DFT results

BC2N (Pmm2) | DFT-r2SCAN | atomic volume: 6 Å³ per atom
cubic double perovskite Ba2CaMoO6 | DFT-r2SCAN | atomic volume: 15 Å³ per atom; vs measured: volume = 14.71 Å³/atom (diffraction)
W2SSe3 (P2/m) | PET-OMat-S+D3(BJ) (machine-learned potential) | atomic volume: 19 Å³ per atom
gamma-TiCu (P4/nmm) | DFT-r2SCAN | atomic volume: 14 Å³ per atom; vs measured: volume = 14.22 Å³/atom (diffraction)